First-principles data

crystal, space group, case, theory, atomic volume [Å³/atom], expt.
Li₃RuO₄, "P2/c, No. 13", -, DFT-PBE, 9, "volume = 8.96 Å³/atom (293 K, diffraction)"
LaCuZn, "P6₃/mmc, No. 194", no spin, DFT-r2SCAN, 22, -
HfTaV₄, "F4̄3m, No. 216", -, DFT-PBE, 16, -
Ni₂BeSi, "P2₁, No. 4", -, DFT-PBE, 10, -
Li₃Sr₂CrN₄, "C2/c, No. 15", -, DFT-r2SCAN, 12, -
EuAl2C2, P-3m1, -, DFT-PBE, 14, -
MgNiP, "F4̄3m, No. 216", -, DFT-r2SCAN, 14, -
Cs₁₆Lu₅Al₁₁O₃₂, "P1, No. 1", -, DFT-HSE06, 19, -
FeNiBe2, P4/mmm, -, DFT-r2SCAN, 9, -
Hg₄SiO₄, "I4₁/a, No. 88", -, DFT-r2SCAN, 20, -
InAl4P5, R3m, -, DFT-r2SCAN, 22, -
wurtzite LaN, "P6₃mc, No. 186", -, DFT-PBE, 22, LaN (Fm-3m): volume = 18.30 Å³/atom (diffraction)
CoFeO₃, "R3̄, No. 148", -, r²SCAN+rVV10, 9, -
Sr₂FeWO₆, "P4cc, No. 103", -, r²SCAN+U, 13, Sr2FeWO6 (P21/c): volume = 12.57 Å³/atom (diffraction)
MnPa₂O₆, "C2/c, No. 15", -, r²SCAN+U, 13, -
CuAlS₂, "Pna2₁, No. 33", -, DFT-r2SCAN, 18, CuAlS2 (I-42d): volume = 18.57 Å³/atom (diffraction)